In the lab, Y3Ga5O12 (Ia-3d) shows a shear modulus of 92 GPa (garnet, single crystal, average from measured elastic constants, Brillouin scattering), a Young's modulus of 235 GPa (garnet, single crystal, average from measured elastic constants, Brillouin scattering), a Poisson's ratio of 0.28 (garnet, single crystal, average from measured elastic constants, Brillouin scattering), a C11 of 290.3 GPa (ultrasonic velocities) and a C12 of 117.3 GPa (ultrasonic velocities). With MS2, we obtain for YGG (YGG) an orientation-averaged shear modulus G of 84.9 GPa, an effective isotropic Young modulus Y of 219 GPa, a polycrystalline Poisson's ratio ν of 0.287, an elastic stiffness constant C11 of 277 GPa, an elastic stiffness constant C12 of 119 GPa and an elastic stiffness constant C13 of 119 GPa.
When EuB6 (Pm-3m) is measured, the C44 is 60 GPa (single crystal, 200 K, ultrasonic). With RPBE, we obtain for EuB6 (Pm-3m) an elastic stiffness constant C33 of 416 GPa, an elastic stiffness constant C44 of 61.6 GPa and an elastic stiffness constant C66 of 61.6 GPa.
When HgCl2 (Pnma) is measured, the band gap is 4.4 eV. Calculations on HgCl2 (Pnma) with DFT (PBE) (remark: it relaxed far from the starting structure) yield a calculated lowest direct bandgap of 3.03 eV.
Measurements on K2EuSiSe5 (P21/c) find a band gap of 2.0 eV (monoclinic). Calculations on K2EuSiSe5 (P21/c) with DFT (r2SCAN) yield a calculated lowest direct bandgap of 0.44 eV.
When ScF3 (Pm-3m) is measured, a = 4.013 Å (300 K, diffraction). With B3LYP, we obtain for scandium(III) fluoride (ScF3) (Pm-3m) a cell parameter a of 4.054 Å.
In the lab, K2CaC2O6 (R-3m) shows a = 5.38, c = 18.12 Å (bütschliite). Calculations on buetschliite (K2CaC2O6) with vdW-DF3-opt2 yield a cell parameter a of 5.385 Å and a length of lattice vector c of 17.773 Å.
Calculations on AgVO8I2 (Pccn) with PBE+D3 yield a cell parameter a of 10.686 Å, a b-axis length of 17.827 Å and a length of lattice vector c of 14.101 Å.
Experiment gives AgAuTe4 (P2/c) b = 4.478 Å (X-ray structure refinement, on the paper's own axes). With HSEsol, we obtain for AgAuTe4 (P2/c) a cell parameter a of 8.887 Å, a b-axis length of 4.503 Å, a length of lattice vector c of 10.055 Å and a beta of 124.02 deg.
As measured, PdGa (P213) has a volume of 14.68 Å³/atom (295 K, diffraction). Calculations on PdGa (P213) with hybrid DFT (HSE06) yield an average volume per atom of 15 Å³/atom.
Experimentally, CaF2 (Fm-3m) has a C44 of 33.7 GPa (single crystal, 298 K, adiabatic) and a C66 of 33.8 GPa (fluorite, single crystal). Calculations on calcium difluoride (CaF2) (Fm-3m) with DFT (PBE) yield an elastic stiffness constant C33 of 154 GPa, an elastic stiffness constant C44 of 28.7 GPa and an elastic stiffness constant C66 of 28.7 GPa.
Experimentally, Ba2EuSbO6 (Fm-3m) has a volume of 15.29 Å³/atom (diffraction). Calculations on Ba2EuSbO6 (Fm-3m) with r2SCAN+rVV10 yield an average volume per atom of 15 Å³/atom.
Experimentally, LiF (Fm-3m) has an electronic permittivity of 1.92 (square of refractive index). With hybrid DFT (HSE06), we obtain for rock-salt lithium fluoride (on the r2SCAN structure) (remark: on the structure from r²SCAN) a high-frequency relative permittivity of 1.97.
With DFT (r2SCAN), we obtain for the Rh-Ti-Sn compound Rh2TiSn (I4/mmm) a ΔHf of -0.8 eV atom⁻¹.
Experimentally, MnBr2 (P-3m1) has a band gap of 5.1 eV (film, 2 layers, 1.7 K, scanning tunnelling spectroscopy). Calculations on manganous bromide (MnBr2) (P-3m1) with DFT (PBEsol) yield a calculated band gap of 1.8 eV.
With BEEF-vdW, we obtain for Be2C (Fm-3m) an elastic stiffness constant C33 of 585 GPa, an elastic stiffness constant C44 of 214 GPa and an elastic stiffness constant C66 of 214 GPa.
Experimentally, Cu3NbSe4 (P-43m) has a smallest direct gap of 2.45 eV (powder, optical absorption). With HSE06 with spin-orbit coupling, we obtain for sulvanite Cu3NbSe4 (P-43m) (on the r2SCAN structure) a calculated lowest direct bandgap of 2.71 eV.